DFT results

hybrid DFT (HSE06) predicts that CuTaO3 in C2/m, #12 has a computed least direct gap of 2.92 eV and a computed band gap with spin-orbit coupling of 2.85 eV. Experimentally, CuTaO3 (R-3c) has a band gap of 2.23 eV (powder, diffuse reflectance).
hybrid DFT (HSE06) predicts that Sc2GeO5 in C2/c, #15 has a computed least direct gap of 6.18 eV.
hybrid DFT (HSE06) gives In6WO12 in R-3 a computed least direct gap of 3.78 eV, a density of 7.58 g/cm³ and an energy above competing phases of 30 meV/atom.
hybrid DFT (HSE06) gives ZnAlSbTe in R3m, #160 a computed least direct gap of 1.91 eV and a computed band gap with spin-orbit coupling of 1.69 eV.
hybrid DFT (HSE06) predicts that BaLaCuTe3 in Cmcm has a computed least direct gap of 1.67 eV and a computed band gap with spin-orbit coupling of 1.16 eV.
HSE06+D3 predicts that CuPt-ordered GaAlAs2 in R3m has a computed least direct gap of 1.93 eV, a computed band gap with spin-orbit coupling of 1.82 eV, a density of 4.63 g/cm³ and an energy above competing phases of 4 meV/atom.
HSEsol gives Ag8Mg3Ga4WF28 in P1, #1 a computed least direct gap of 1.16 eV, a density of 5.65 g/cm³ and an energy above competing phases of 132 meV/atom.
hybrid DFT (HSE06) predicts that half-Heusler ScPtSb in F-43m has a computed least direct gap of 1.30 eV.